First-principles data

[r²SCAN] ZnCo2Ga (space group Fm-3m): a-axis length = 5.672 Å, mass density = 9.206 g cm⁻³, mean distance to the closest neighbouring atom = 2.456 Å
[GGA-PBEsol] C15 NbCr2, ε_[110] = +2.4%, uniaxial (remark: without LO-TO splitting): top zone-centre optical mode = 411 1/cm
[LDA] VIrAl2 (space group P4/mmm): near-Fermi-level density of states (DOS, window half-width ≈ 0.2 eV) = 0.784 states/eV per atom, ⟨vF⟩ = 3.535 10⁵ m/s
[RPA@r2SCAN] Ta2V3Ni (space group R-3m): formation energy per atom = -0.13 eV/atom
[r²SCAN] Ba2SeS2 (space group C2/m): transverse wave speed cT in a polycrystalline solid = 1.971 km/s, Debye temperature ΘD from the average sound velocity = 208.5 K
[HSE] BaInAl (space group I4/mmm): bulk elastic modulus = 26 GPa
[PET-MAD-S 1.6+D3(BJ) (machine-learned potential)] wurtzite MgTe (space group P63mc), at 4 GPa: cell volume per atom = 30.2 Å3/atom; vs experiment: MgTe (P63mc) at ambient pressure: volume = 33.00 Å³/atom (diffraction)
[HSE] ordered Ba3In0.5Ga0.5O5 (space group I-42m), (001) in-plane biaxial strain of +3%: near-Fermi-level density of states (DOS, window half-width ≈ 0.4 eV) = 0.827 states/eV per atom, strain energy = 9.640 meV atom⁻¹, mean biaxial stress (tension positive) = 2.704 GPa
[GGA-PBEsol] ordered In0.8Ga0.2P0.2As0.8 (space group Imm2), ε_[010] = -1.6%, uniaxial (remark: without LO-TO splitting): top zone-centre optical mode = 314 1/cm
[HSE03] tau-MnAl (space group P4/mmm), -2.4% biaxial strain in the (110) plane: calculated energy gap = 0.00 eV
[HSE] Co3PdMn4 (space group Im-3m): net spin moment = 2.74 μ_B/atom
[PET-OMAD-S+D3(BJ) (machine-learned potential)] K3SbS2Se2 (space group Fmm2): Debye temperature ΘD from the average sound velocity = 147.5 K
[GGA-PBEsol] Na3VH6 (space group R-3): lowest zone-center optical phonon frequency (negative if imaginary) = -68.61 1/cm
[mBEEF] TaW3N4 (space group Amm2): near-Fermi-level density of states (DOS, window half-width ≈ 0.2 eV) = 0.442 states/eV per atom
[r²SCAN] ScZr2Al6 (space group P6/mmm): mass density = 3.990 g cm⁻³, mean distance to the closest neighbouring atom = 2.709 Å, a-axis length = 7.689 Å, lattice constant c = 3.164 Å, average nearest-neighbor distance at the 3-coordinate Al site = 2.563 Å
[PET-OMat-S (machine-learned potential)] TlCu3SeS (space group C2/m): cell volume per atom = 19.3 Å3/atom
[GGA-PBEsol] Pb2O3 (space group P21/c): cell volume per atom = 15.4 Å3/atom; vs experiment: volume = 15.28 Å³/atom (diffraction)
[LDA] Ir2PdMg3 (space group Cmmm) (remark: doubtful: it includes the strain energy of another functional's geometry): formation energy per atom = -0.38 eV/atom
[GGA-PBEsol] HgCd3Se4 (space group P-43m): cell volume per atom = 28.3 Å3/atom
[r2SCAN+SOC] RhPt2Sn2 (space group P-3m1): cell volume per atom = 19.1 Å3/atom
[HSE] AgTaS3 (space group Cmcm) (remark: doubtful: it includes the strain energy of another functional's geometry): formation energy per atom = -0.77 eV/atom
[PET-OMAD-S (machine-learned potential)] C5Si3 (space group Cm): formation energy per atom = 0.11 eV/atom
[GGA-PBEsol] V4GaSnC2 (space group P-6m2), lattice parameters set to V4GaGeC2 values (remark: without LO-TO splitting): top zone-centre optical mode = 741 1/cm
[PET-MAD-S 1.6 (machine-learned potential)] Zn4PbGeO8 (space group F-43m): arithmetic mean of the Voigt and Reuss shear moduli = 45.50 GPa, VRH Young's modulus = 124.8 GPa, C11 = 198.4 GPa, C12 = 144.8 GPa, C44 = 64.92 GPa, Poisson's ratio (Voigt–Reuss–Hill average) = 0.372
[GGA-PBEsol] MoRu3Al2 (space group P4/mmm): cell volume per atom = 13.6 Å3/atom
[r2SCAN-L] Cr2MoRh9 (space group P-3m1): near-Fermi-level density of states (DOS, window half-width ≈ 0.4 eV) = 0.980 states/eV per atom, degree of spin polarisation around EF = 29.24 %, maximum spin magnetic moment on a single atom = 2.490 μB
[r2SCAN+rVV10] Sr2SnO4 (strontium orthostannate) (space group P2_1/m): cell volume per atom = 17.5 Å3/atom
[MS2] InSbO4 (indium antimonate) (space group I4_1/amd): formation energy per atom = -1.41 eV/atom
[PET-OMat-S (machine-learned potential)] BaSrZnAs2 (space group Cmc2_1) (remark: without LO-TO splitting): top zone-centre optical mode = 178 1/cm
[SG4] Ag2HgGeTe4 (space group I-4), +1.5% biaxial strain in the (001) plane: strain energy = 1.482 meV atom⁻¹, mean biaxial stress (tension positive) = 0.536 GPa
[r²SCAN] CuAg2In (space group I4/mmm) (remark: without LO-TO splitting): top zone-centre optical mode = 164 1/cm
[HSE] Ba2ZnO2I2 (space group C2/m): calculated direct band gap = 4.771 eV